Simulation summary

According to DFT-r2SCAN, C5Mo2Si2Ti (P3m1) has a density of 4.957 g/cm³, a mean distance to the nearest neighbour of 1.944 Å, a lattice constant a of 3.150 Å, a lattice constant c of 13.88 Å and a mean distance from the Mo site to its 4 nearest neighbours of 2.044 Å. According to DFT-r2SCAN, C3Si5 (P-4m2) (at 6 GPa) has a density of 3.181 g/cm³, a mean distance to the nearest neighbour of 1.973 Å, a shortest distance from Si to its first shell of neighbours of 1.820 Å, a longest distance from Si to its first shell of neighbours of 2.590 Å and a change in volume of -13.76 %. According to DFT-r2SCAN, BiO6Ti2Y (I4mm) has a density of 5.189 g/cm³, a mean distance to the nearest neighbour of 1.987 Å, a lattice constant a of 3.941 Å, a lattice constant c of 20.18 Å and a mean distance from the Y site to its 5 nearest neighbours of 2.179 Å. At the DFT-r2SCAN level, Al2BaO6Zr (I-42m) shows a density of 5.861 g/cm³, a mean distance to the nearest neighbour of 2.017 Å, a lattice constant a of 5.312 Å, a lattice constant c of 7.602 Å and a mean distance from the Zr site to its 4 nearest neighbours of 2.130 Å. According to DFT-PBEsol, EuGe3Rh (I4mm) has a density of 8.252 g/cm³, a mean distance to the nearest neighbour of 2.554 Å, a lattice constant a of 4.362 Å, a lattice constant c of 9.998 Å and a mean distance from the Rh site to its 5 nearest neighbours of 2.409 Å. In the lab, it shows a = 4.407, c = 10.068 Å (tetragonal BaNiSn3-type, powder XRD). According to DFT-PBEsol, Co4InSbSn2 (I4/mmm) has a density of 8.855 g/cm³, a mean distance to the nearest neighbour of 2.517 Å, a lattice constant a of 5.098 Å, a lattice constant c of 10.24 Å and a mean distance from the Co site to its 6 nearest neighbours of 2.553 Å. At the DFT-PBEsol level, Ti5Co4Ag (P4/mmm) shows a density of 7.205 g/cm³, a mean distance to the nearest neighbour of 2.564 Å, a lattice constant a of 2.895 Å, a lattice constant c of 16.03 Å and a mean distance from the Ag site to its 14 nearest neighbours of 2.983 Å. According to DFT-r2SCAN, BiPbPd6 (Cmmm) (Cmmm configuration) has a density of 12.84 g/cm³, a mean distance to the nearest neighbour of 2.882 Å, a lattice constant a of 5.782 Å, a lattice constant b of 17.32 Å and a lattice constant c of 8.170 Å. According to DFT-r2SCAN, HfZr3GeO10 (R3m) has a density of 7.187 g/cm³, a mean distance to the nearest neighbour of 2.125 Å, a lattice constant a of 3.569 Å, a lattice constant c of 43.04 Å and a mean distance from the Ge site to its 8 nearest neighbours of 2.092 Å. At the DFT-r2SCAN level, Ni3Ru5 (Im-3m) shows a density of 11.16 g/cm³, a mean distance to the nearest neighbour of 2.544 Å, a lattice constant a of 5.875 Å and a mean distance from the Ni site to its 8 nearest neighbours of 2.544 Å. According to HSE06+D3, xenon (Fm-3m) (initial space group R-3m) has a density of 3.011 g/cm³, a mean distance to the nearest neighbour of 4.678 Å, a lattice constant a of 6.616 Å and a shortest distance from Xe to another atom of 4.678 Å. In experiments on Xe (Fm-3m), a = 6.25 Å (fcc). In experiments on Xe (solid, Fm-3m), the density is 3.78 g/cm³ (solid, cryogenic). At the DFT-r2SCAN level, diplatinum silicide (P6_3/mmc) shows a density of 15.45 g/cm³, a mean distance to the nearest neighbour of 2.494 Å, a lattice constant a of 4.036 Å, a lattice constant c of 6.375 Å and a mean distance from the Pt site to its first shell of neighbours of 2.822 Å. When Pt2Si (I4/mmm) is measured, the density is 16.268 g/cm³ (X-ray). At the DFT-r2SCAN level, MgPb2Sn2Te5 (R-3m) shows a density of 6.767 g/cm³, a mean distance to the nearest neighbour of 3.156 Å, a lattice constant a of 4.499 Å, a lattice constant c of 55.20 Å and a mean distance from the Te site to its 6 nearest neighbours of 3.185 Å. At the DFT-HSE06 level, CsBrF6 (R-3m) shows a density of 3.407 g/cm³, a mean distance to the nearest neighbour of 2.048 Å, a lattice constant a of 5.863 Å, a lattice constant c of 16.05 Å and a mean distance from the Br site to its 6 nearest neighbours of 1.863 Å. According to DFT-PBEsol, PbSSeSn (Pmmn) has a density of 7.017 g/cm³, a mean distance to the nearest neighbour of 2.901 Å, a lattice constant a of 4.162 Å, a lattice constant b of 5.948 Å, a lattice constant c of 8.355 Å and a mean distance from the Pb site to its 6 nearest neighbours of 2.987 Å. According to DFT-r2SCAN, Cd2Se3TeZn2 (P3m1) has a density of 5.491 g/cm³, a mean distance to the nearest neighbour of 2.566 Å, a lattice constant a of 4.226 Å, a lattice constant c of 14.08 Å and a mean distance from the Zn site to its 4 nearest neighbours of 2.545 Å. At the DFT-r2SCAN level, Mg2Ga (P-62m) shows a density of 3.351 g/cm³, a mean distance to the nearest neighbour of 2.828 Å, a lattice constant a of 7.749 Å, a lattice constant c of 3.383 Å and a shortest distance from Ga to another atom of 2.744 Å. In experiments on Mg2Ga (P-62c), the density is 3.25 g/cm³ (single crystal, X-ray density). According to DFT-PBEsol, CrNiSn (F-43m) (remark: not the ground state) has a density of 7.941 g/cm³, a mean distance to the nearest neighbour of 2.498 Å, a lattice constant a of 5.768 Å and a mean distance from the Cr site to its 4 nearest neighbours of 2.498 Å. At the r2SCAN+D3(BJ) level, C8H4Cl2O2 (C2/c) shows a density of 1.744 g/cm³, a mean distance to the nearest neighbour of 1.261 Å, a lattice constant a of 16.79 Å, a lattice constant b of 3.691 Å, a lattice constant c of 13.81 Å and a β of the conventional cell of 115.3 °. According to r2SCAN+D3(BJ), technetium(VI) fluoride (R-3) has a density of 3.738 g/cm³, a mean distance to the nearest neighbour of 1.825 Å, a shortest distance from Tc to its first shell of neighbours of 1.825 Å and a longest distance from Tc to its first shell of neighbours of 1.825 Å. Measurements on TcF6 (Im-3m) find a density of 3 g/cm³. At the DFT-HSE06 level, F5FeK2 (P4/mmm) shows a density of 2.653 g/cm³, a mean distance to the nearest neighbour of 2.166 Å, a lattice constant a of 6.054 Å, a lattice constant c of 3.912 Å and a mean distance from the K site to its 10 nearest neighbours of 2.932 Å. Experiment gives F5FeK2 (orthorhombic, Pn2_1a, Pna21) a density of 3.16 g/cm³ (measured density). At the DFT-r2SCAN level, BCNi2 (Cc) shows a density of 7.227 g/cm³, a mean distance to the nearest neighbour of 1.769 Å, a lattice constant a of 7.736 Å, a lattice constant b of 5.583 Å, a lattice constant c of 6.585 Å and a β of the conventional cell of 115.0 °. According to DFT-r2SCAN, Al5Au4 (P-1) has a density of 10.40 g/cm³, a mean distance to the nearest neighbour of 2.643 Å, a lattice constant a of 4.970 Å, a lattice constant b of 5.175 Å, a lattice constant c of 7.096 Å and a mean distance from the Au site to its 12 nearest neighbours of 2.877 Å. According to DFT-PBEsol, Bi2KO6Sc (R3) has a density of 6.666 g/cm³, a mean distance to the nearest neighbour of 2.177 Å, a lattice constant a of 5.709 Å, a lattice constant c of 15.83 Å and a mean distance from the K site to its 6 nearest neighbours of 2.717 Å. According to DFT-r2SCAN, MgNi2O3 (Immm) has a density of 5.732 g/cm³, a mean distance to the nearest neighbour of 2.087 Å, a lattice constant a of 2.968 Å, a lattice constant b of 4.188 Å, a lattice constant c of 8.843 Å and a mean distance from the Ni site to its 4 nearest neighbours of 2.089 Å. At the r2SCAN+D3(BJ) level, Hf4SSe9Ti (P3m1) shows a density of 6.863 g/cm³, a mean distance to the nearest neighbour of 2.628 Å, a lattice constant a of 3.704 Å, a lattice constant c of 30.65 Å and a mean distance from the Ti site to its 6 nearest neighbours of 2.538 Å. According to DFT-HSE06, SiN (Pnnm) has a density of 2.812 g/cm³, a mean distance to the nearest neighbour of 1.735 Å, a lattice constant a of 4.786 Å, a lattice constant b of 7.215 Å, a lattice constant c of 2.879 Å and a mean distance from the Si site to its 4 nearest neighbours of 1.893 Å. Experiment gives SiN (phase not stated) a density of 3.17 g/cm³ (silicocyanogen, (Si2N2)x). According to DFT-PBEsol, Cr3Pt2Pd5 (P4/mmm) has a density of 13.13 g/cm³, a mean distance to the nearest neighbour of 2.611 Å, a lattice constant a of 2.663 Å, a lattice constant c of 19.23 Å and a mean distance from the Cr site to its 12 nearest neighbours of 2.630 Å. According to DFT-r2SCAN, B4GaN3P2 (R3m) has a density of 3.858 g/cm³, a mean distance to the nearest neighbour of 1.724 Å, a lattice constant a of 2.980 Å, a lattice constant c of 36.41 Å and a mean distance from the Ga site to its 4 nearest neighbours of 1.895 Å. According to DFT-r2SCAN, Hg2Mg2STe3 (Pmmm) has a density of 6.981 g/cm³, a mean distance to the nearest neighbour of 2.835 Å, a lattice constant a of 4.079 Å, a lattice constant b of 6.030 Å, a lattice constant c of 8.362 Å and a mean distance from the Mg site to its 6 nearest neighbours of 2.961 Å. According to DFT-r2SCAN, Hf2N6NbV3 (P3m1) has a density of 9.445 g/cm³, a mean distance to the nearest neighbour of 2.133 Å, a lattice constant a of 3.091 Å, a lattice constant c of 14.59 Å and a mean distance from the V site to its 6 nearest neighbours of 2.126 Å. At the DFT-HSE06 level, HgMg7S6Se2 (P3m1) shows a density of 3.127 g/cm³, a mean distance to the nearest neighbour of 2.472 Å, a lattice constant a of 4.082 Å, a lattice constant c of 26.54 Å and a mean distance from the Hg site to its 4 nearest neighbours of 2.546 Å.